Simulation summary

ErAsTe [Pnma]
functional: rev-vdW-DF2
formation energy: -1.19 eV/atom

kesterite Ag2ZnSiS4
functional: r²SCAN
formation energy: -0.61 eV/atom

Nb3Fe8Al [No. 156]
functional: r²SCAN
formation energy: -0.07 eV/atom

Cr7(PO4)6 [No. 2]
functional: r2SCAN+U
formation energy: -2.41 eV/atom

Bi2SeS2 [No. 62]
functional: r2SCAN+rVV10
formation energy: -0.45 eV/atom

WRu4Ga3 [No. 166]
functional: rev-vdW-DF2
formation energy: -0.25 eV/atom

zinc-blende CdS [F-43m]
functional: HSE06+D3
formation energy: -0.74 eV/atom
experiment: formation enthalpy -148 kJ/mol, or -0.765 eV per atom (give or take 0.022, at 298 K, by oxide melt solution calorimetry)

Sn3Se4 [No. 55]
functional: r²SCAN
formation energy: -0.42 eV/atom

ZnIn2Te4 [No. 82]
functional: HSE
formation energy: -0.51 eV/atom

CsLaZnTe3 [Cmcm]
functional: r2SCAN+rVV10
formation energy: -1.35 eV/atom

Li2HgSiSe4 [No. 121]
functional: r²SCAN
formation energy: -0.84 eV/atom

rhombohedral Bi2Te3 [No. 166]
functional: r²SCAN
formation energy: -0.27 eV/atom
experiment: formation enthalpy -77.4 kJ/mol (298 K)

Ca3YPt4 [No. 139]
functional: r²SCAN
formation energy: -1.04 eV/atom

PuFeAl [No. 189]
functional: r²SCAN
formation energy: -0.18 eV/atom

Y4AuTe3 [No. 166]
functional: r2SCAN+rVV10
formation energy: -1.39 eV/atom

Ti(SeO3)2 [P21/c]
functional: r²SCAN
formation energy: -1.64 eV/atom

AgNO3 [No. 160]
functional: r2SCANh
formation energy: -0.27 eV/atom
experiment: AgNO3 (Pbca): formation enthalpy -124.39 kJ/mol, or -0.25784 eV/atom (298.15 K)

Tb3AuO6 [P-1]
functional: r2SCANh
formation energy: -3.01 eV/atom

LiSr3Tl [No. 63]
functional: r²SCAN
formation energy: -0.24 eV/atom

DyIrGe [No. 62]
functional: r²SCAN
formation energy: -1.03 eV/atom

AgMg2AlTe4 [No. 121]
functional: HSE
formation energy: -0.77 eV/atom

Zn3BeTe4 [No. 215]
functional: r2SCAN0
formation energy: -0.65 eV/atom

La4Si2I3 [P-3m1]
functional: r2SCAN+rVV10
formation energy: -1.30 eV/atom

ε-GaTe [No. 187]
functional: r²SCAN
formation energy: -0.44 eV/atom
experiment: GaTe (C2/m): formation enthalpy -78.8 kJ/mol (298 K, calorimetry)